DFT results

| Compound | Symmetry | System | Functional | Remark | Result | measured |
|---|---|---|---|---|---|---|
| (11-20) KNaTeBr6 surface | P312, no. 149 | 3.7 Å thick | PBEsol | - | computed band gap 0.00 eV | - |
| (110) Ta5VMo4 surface | P4/mmm, no. 123 | 9.0 Å thick | WC | - | work function 4.41 eV | - |
| ordered Ba0.5Ca0.5Au5 | Pmmm, no. 47 | neutral Au vacancy (site 1 of 5), 24 atoms per supercell | r2SCAN | - | mean outward shift of the defect site's first shell of neighbours -0.118 Å; largest shift of a host atom 0.147 Å | - |
| MgP2 | Pna21, no. 33 | - | MACE-MPA-0 (machine-learned potential) | - | volume 22.9 Å³/atom | - |
| CaMnIrO4 | P2/m | - | HSE06 | doubtful | computed band gap 1.23 eV | - |
| SrCuGe | P63/mmc, no. 194 | neutral interstitial Sr, 24 atoms per supercell | HSE06 | - | density of states within about 0.4 eV of the Fermi level 0.295 states/eV per atom | - |
| theta-CuGa2 | P4/mmm | Si substituting for Ga, 12.5% Si | r2SCAN | - | lattice constant a 2.805 Å; lattice constant c 5.747 Å; mean distance from the doped site to its 9 nearest neighbours 2.633 Å; change in volume per atom -0.701 % | - |
| Ti3Co2Al3 | P-62m | (10-10) surface, 11.6 Å film | PBEsol | - | density of states within about 0.2 eV of the Fermi level 0.791 states/eV per atom | - |
| Ta3MoS6Se2 | Imm2 | Bi substituting for Ta (next to 4 S and 2 Se), 1 in 6 | rVV10 | - | substitution energy 4.71 eV | - |
| inverse Heusler Mn2CoGe | F-43m, no. 216 | Zn-on-Co substitution, doped with 25% zinc | PBEsol | doubtful | density of states within about 0.4 eV of the Fermi level 0.867 states/eV per atom; spin polarisation near the Fermi level 41.70 %; net spin moment of the cell 11.68 μB; largest spin moment on one atom 2.677 μB | - |
| Ba3SrTa2O9 | P-3m1 | Zn substituting for Ta, 1 in 4 | PBEsol | - | substitution energy 11.06 eV | - |
| LaYBi2 | R-3m, no. 166 | neutral interstitial Li atom, 28-atom cell, μi = μi(pure element) | N12 | doubtful: it includes the strain energy of another functional's geometry | formation energy -0.12 eV | - |
| TaNb5C6 | P-3m1, no. 164 | P-on-C substitution (site 3 of 3), 1 of 24 replaced | r2SCAN | - | substitution energy 1.33 eV | - |
| orthorhombic CuGeO3 | - | P-on-Ge substitution, 1 of 6 replaced | HSE12s | not the ground state; doubtful: the moment doesn't fit the electron count, so bands are partly filled on this k-mesh | computed widest gap near the Fermi level 3.799 eV; computed gap between filled and empty levels 0.000 eV; net spin moment of the cell 5.25 μB; largest spin moment on one atom 0.828 μB | undoped CuGeO3 (Pmma): optical gap 3.5 eV (roughly, at an unstated temperature, from the absorption edge) |
| Zr2Nb2CN | P4mm, no. 99 | - | vdW-DF3-opt2 | - | density of states within about 0.4 eV of the Fermi level 0.740 states/eV per atom | - |
| (11-20) HfCuZn surface | P-6m2, no. 187 | 10.7 Å thick | r2SCAN | - | mean distance to the nearest neighbour 2.562 Å; distance between the film's outermost nuclei 8.906 Å; shortest distance between two atoms 2.395 Å | - |